[DFT (PBEsol)] orthorhombic InS, (001)-oriented surface, 7.9 Å thick: calculated minimum direct energy gap = 1.366 eV; vs experimental value: bulk InS (orthorhombic, Pnnm): smallest direct gap = 2.58 eV (single crystal, 10 K, optical absorption)
[HSE06 hybrid DFT] PbSnSSe (R3m), (11-20)-oriented surface, 8.4 Å thick: calculated minimum direct energy gap = 1.529 eV
[GLLB-SC] CdZnTe2 (P3m1), (11-20) surface, 4.5 Å film: calculated minimum direct energy gap = 3.978 eV
[HSE06 hybrid DFT] Al2PAs (P3m1), (11-20)-oriented surface, 9.9 Å thick: calculated minimum direct energy gap = 2.527 eV
[DFT-LDA] BiSb3Se2Te4 (Cm), (010)-oriented surface, 8.4 Å thick: calculated minimum direct energy gap = 1.097 eV
[HSE06@PBE] CdHgZnTe3 (Cm), (010)-oriented surface, 9.2 Å thick: calculated minimum direct energy gap = 1.785 eV
[HSE06@PBE] B1 RbF, (001)-oriented surface, 11.2 Å thick: calculated minimum direct energy gap = 6.847 eV; vs experimental value: bulk RbF (Fm-3m): optical gap = 9.5 eV (lowest absorption peak)
[GLLB-SC] Hf2ZrS6 (C2/m), 2D sheet, thickness 1 layer: calculated minimum direct energy gap = 2.419 eV
[DFT-LDA] α-GeSe (Pnma), 2D sheet, N = 2 layers: calculated minimum direct energy gap = 0.987 eV; vs experimental value: GeSe (Pnma): smallest direct gap = 1.52 eV (nanostructure, 4 layers, diffuse reflectance)
[DFT (PBEsol)] Sr4As2O (I4/mmm), (100)-oriented surface, 9.6 Å thick: calculated minimum direct energy gap = 0.523 eV
[HSE06 hybrid DFT] GeSc2SeTe3 (Imm2), (010)-oriented surface, 8.7 Å thick: calculated minimum direct energy gap = 1.194 eV
[HSE06@PBE] MgZnSe2 (R3m), (11-20)-oriented surface, 6.1 Å thick: calculated minimum direct energy gap = 3.234 eV
[HSEsol] CdHgSeTe (P3m1): calculated minimum direct energy gap = 0.231 eV
[DFT (PBE)] AgTlTe (Pnma), (010)-oriented surface, 7.4 Å thick: calculated minimum direct energy gap = 1.040 eV
[DFT (PBEsol)] ZnTe, (10-10) film, about 7 Å thick, with S for the outermost Te: calculated minimum direct energy gap = 1.788 eV
[r²SCAN+rVV10] bulk Janus 3R-MoSSe: calculated minimum direct energy gap = 1.756 eV
[PBE0@PBE] wurtzite SiGe (P63mc), (10-10)-oriented surface, 6.8 Å thick hydrogen-passivated film: calculated minimum direct energy gap = 2.337 eV
[GLLB-SC] Sb2SeTe2 (R3m), 2D sheet, N = 2 layers: calculated minimum direct energy gap = 0.676 eV; vs experimental value: bulk Sb2SeTe2 (alloy, R-3m): band gap = 0.42 eV (98 K, FTIR)
[rVV10] Ag4BrClI2 (I4mm), 2D sheet, N = 2 layers: calculated minimum direct energy gap = 1.178 eV
[DFT-LDA] SnGeSe2 (P21/m), 2D sheet, N = 2 layers: calculated minimum direct energy gap = 0.822 eV
[DFT (PBE)] GeSi4C (P3m1), (11-20)-oriented surface, 3.6 Å thick: calculated minimum direct energy gap = 0.803 eV
[HSE06@PBE] Mo2S3Se (P21/m), sheet, 1 layer: calculated minimum direct energy gap = 2.122 eV
[r²SCAN+D3(BJ)] Sb6SSe2Te6 (Cm), 2D sheet, N = 2 layers: calculated minimum direct energy gap = 0.527 eV
[HSE06@PBE] Li2SbNbO6 (R-3): calculated minimum direct energy gap = 4.930 eV
[PW91] TiSiC2 (P3m1): calculated minimum direct energy gap = 1.062 eV
[DFT (PBE)] MgZn2Te3 (P3m1): calculated minimum direct energy gap = 1.220 eV
[PBE0@PBE] SnGeSSe (P21/m): calculated minimum direct energy gap = 1.772 eV
[HSE06@PBE] SnSO4 (Pnma), 2D sheet, thickness 1 layer: calculated minimum direct energy gap = 5.617 eV
[HSE06@PBE] AgNO2 (Imm2), 2D sheet, thickness 1 layer: calculated minimum direct energy gap = 3.336 eV
[PBE0@PBE] ZrO2, (100) film, about 8 Å thick, with Se for the outermost O: calculated minimum direct energy gap = 4.064 eV
[HSE06 hybrid DFT] PbMgO2 (P4/nmm), (100)-oriented surface, 9.6 Å thick: calculated minimum direct energy gap = 2.319 eV
[DFT (PBEsol)] Hf3SiO8 (Cmmm): calculated minimum direct energy gap = 2.766 eV